Computed values

crystal; symmetry; case; measured; theory; remark; result
ordered Ta1.5Nb0.5O5; No. 6; -; -; DFT-PBE; -; calculated lowest direct band-gap energy E_dir 2.426 eV
CuCoTiO4; No. 74; biaxial ε∥ = -1.5%, (001) plane; -; DFT-PBEsol; -; "ΔE vs. the undeformed cell 3.929 meV/atom; mean in-plane stress σ∥ (positive = tensile) -4.069 GPa"
Hg3S2Se; No. 156; -; -; DFT-PBE; without LO-TO splitting; highest-frequency Γ mode without LO–TO splitting 259 cm-1
ScGaO3; No. 161; -; -; DFT-PBEsol; -; "volumetric mass density 5.104 g/cc; average nearest-neighbour interatomic distance 1.960 Å; unit-cell edge length a 5.167 Å; c 13.74 Å; average nearest-neighbor distance at the 6-coordinate Sc site 2.109 Å"
NiCuZn2; Pmmm; -; -; DFT-PBE; -; maximum first-shell Cu–neighbour separation r_max 2.717 Å
B1 silicon carbide; -; -; -; MS2; -; electronic density of states near the Fermi level (within about 0.2 eV) 0.111 states/eV per atom
Mg2NiCd2Zn; No. 22; uniaxially strained by +1% along [100]; -; DFT-r2SCAN; -; "maximum first-shell Cd–neighbour separation r_max 3.527 Å; mean transverse strain ε_trans -0.322 %"
NbMo2S3Se3; P3m1; +2.25% biaxial strain in the (0001) plane; -; PBE+rVV10L; -; electronic density of states near the Fermi level (within about 0.2 eV) 0.303 states/eV per atom
NbMoN2; No. 187; external pressure of 10 GPa; -; MACE-MPA-0 (machine-learned potential); -; mean atomic volume 10.3 Å³/atom
ordered Sn0.5Ge0.5S0.25Se0.75; No. 6; +0.75% shear deformation between [001] and [100]; -; B3LYP; -; calculated VBM–CBM gap 1.79 eV
TaWSe4; No. 187; -; -; rev-vdW-DF2; -; mean atomic volume 21.3 Å³/atom
chalcopyrite AGSe; -; -; volume 24.26 Å³/atom (diffraction); MACE-MPA-0 (machine-learned potential); -; mean atomic volume 25.8 Å³/atom
HfGeO4 (hafnium germanate); No. 65; -; -; DFT (LDA); -; me* 0.36 m0
C15 HfCo2; -; FM ordering; -; DFT-r2SCAN; -; magnetization M 0.67 μB/atom
DyCo4B4; P42/nmc; -; a = 5.026, c = 7.014 Å (298 K); DFT-PBE; -; "unit-cell edge length a 5.002 Å; c 6.972 Å"
ordered Cs0.5Rb0.5PbI3; No. 123; -; -; PBE0; -; calculated VBM–CBM gap 2.58 eV
Pb2HfRuO6; No. 87; -; -; MACE-MPA-0 (machine-learned potential); -; mean atomic volume 13.5 Å³/atom
ordered Sn0.5Ge0.5Te; No. 99; -; -; rVV10; -; "electronic density of states near the Fermi level (within about 0.2 eV) 0.420 states/eV per atom; mean magnitude of the group velocity on the Fermi surface 4.857 10⁵ m/s"
ordered Ba0.5Ca0.5ZrO3; No. 123; -; -; DFT-r2SCAN; -; calculated VBM–CBM gap 3.73 eV
B1 lithium chloride; -; -; -; DFT (LDA); -; reciprocal of the direction-averaged inverse hole effective mass 1.215 m0
Co11Pd3; No. 156; biaxial ε∥ = -2.4%, (0001) plane; -; DFT-PBEsol; -; strain component in the direction normal to (0001) 1.575 %
TaNbMoP3; No. 146; -; -; SevenNet-0 (machine-learned potential); -; "elastic stiffness constant C44 94.88 GPa; isotropic Poisson ratio (VRH) 0.328; polycrystalline longitudinal sound velocity 5.855 km s⁻¹; aggregate shear-wave velocity VS 2.961 km s⁻¹; Debye temperature from elastic wave velocities 396.1 K"
Rh3Co2Sn2P; No. 55; -; -; DFT-PBE; -; highest spin moment of any atom 0.000 μB
Y2In2AlN5; No. 44; external pressure of 9 GPa; -; DFT-PBE; -; me* 0.23 m0
Fe3Co2; No. 12; biaxial ε∥ = +2%, (010) plane; -; PET-OMat-S (machine-learned potential); -; "ΔE vs. the undeformed cell 6.729 meV/atom; mean in-plane stress σ∥ (positive = tensile) 4.604 GPa"
LuOCl (lutetium oxychloride); No. 129; -; -; DFT-PBE; doubtful; mean atomic volume 19.3 Å³/atom
Nb (niobium metal); No. 225; -; Nb (Im-3m): volume 17.98 Å³/atom (diffraction); WC; -; mean atomic volume 18.2 Å³/atom
Ca2Ti2MnO8; No. 12; -; -; DFT (LDA); -; magnetization M 0.23 μB/atom
ordered Hf0.25Ti0.75O2; No. 12; +1.5% shear deformation between [100] and [010]; -; DFT-PBEsol; -; calculated VBM–CBM gap 1.93 eV
LiCuInS3; No. 44; external pressure of 4.5 GPa; -; DFT-PBE; -; mean atomic volume 17.9 Å³/atom
Hf5N5O2; No. 12; biaxial ε∥ = -1.6%, (001) plane; -; DFT-PBE; -; "maximum first-shell Hf–neighbour separation r_max 2.456 Å; strain component in the direction normal to (001) 1.243 %"
ZnSnPSb; No. 25; -; -; PET-OMat-S (machine-learned potential); without LO-TO splitting; highest-frequency Γ mode without LO–TO splitting 275 cm-1